Computed values

- V3Mn2ReCo3Pt3 (P-1, No. 2): DFT (r2SCAN) (remark: doubtful) mean density of states in a window of roughly ±0.4 eV centred on E_F 0.706 states/eV per atom, electron spin polarization in an energy window around E_F -37.99 %, highest spin moment of any atom 3.557 Bohr magnetons
- ordered CuIn0.5Ga0.5S2 (I-42m, No. 121), 1.5 GPa: mBJ hole effective mass m_h* harmonically averaged over directions 0.704 m_e
- Sr2HgGe (Fm-3m, No. 225): DFT-PBEsol (remark: doubtful) extinction coefficient at 589 nm 3.773, extinction coefficient at 193 nm 1.589
- TiSn2 (Fddd, No. 70), lattice fixed to that of MoSn2: DFT-PBEsol elastic Debye temperature θ_D 291.5 K
- CsSrCO3F (P-6m2, No. 187), -3% (11-20) biaxial strain, out-of-plane dimension fixed: DFT-PBEsol computed VBM–CBM gap 4.6 eV
- Fe3CoSi4 (R3, No. 146), under biaxial strain of +2.4% in the (0001) plane: DFT-PBEsol net magnetic moment μ 0.3 μ_B/atom
- Mg2Cd5S5Se2 (Cm, No. 8): TASK electron effective mass m* 0.24 m_e
- Pb3Sn2CdTe6 (C2/m, No. 12), 1.5 GPa: hybrid DFT (HSE06) maximum distance from Cd to its first-shell neighbors 3.073 angstrom, volume change -3.147 %
- ZrSeTe (I212121, No. 24): PET-OMat-S (machine-learned potential) volume per atom 38 Å³ per atom
- Cu2ZnSnS4 (I-42m): DFT (LDA) volume per atom 19 Å³ per atom; vs experiment: Cu2ZnSnS4 (I-4): volume = 20.02 Å³/atom (293 K, diffraction)
- TlNiInF6 (P312, No. 149): CHGNet 0.3.0 (machine-learned potential) elastic modulus C44 9.42 GPa, VRH Poisson's ratio 0.367, polycrystalline P-wave velocity 3.031 km s⁻¹, transverse wave speed c_T in a polycrystalline solid 1.389 km s⁻¹, elastic Debye temperature θ_D 177.9 K
- Y2Ga2Se (R-3m, No. 166), under biaxial strain of -3% in the (0001) plane: MGGAC mean density of states in a window of roughly ±0.2 eV centred on E_F 0.185 states/eV per atom